## FeNiAl2 [P4/mmm, No. 123]
DFT (PBEsol) results
formation energy per atom: -0.54 eV per atom
measured: AlFe0.5Ni0.5 (alloy, Pm-3m): formation enthalpy -89 kJ/mol (high-temperature direct synthesis calorimetry)